Computed values

PBE+D3(BJ) gives kesterite-type Cu2ZnSnSe4 ((001)-plane biaxial strain: -1.2%) a calculated bandgap energy of 0.0 eV. In the lab, unstrained Cu2ZnSnSe4 (tetragonal (kesterite or stannite), I-4) shows a band gap of 0.93 eV (300 K, spectroscopic ellipsometry).

LAK predicts that cubic Mg4OsN4 [P-43m] has a spin polarization near the Fermi level of -18.64 % and a largest local magnetic moment (spin contribution) of 0.770 Bohr magnetons.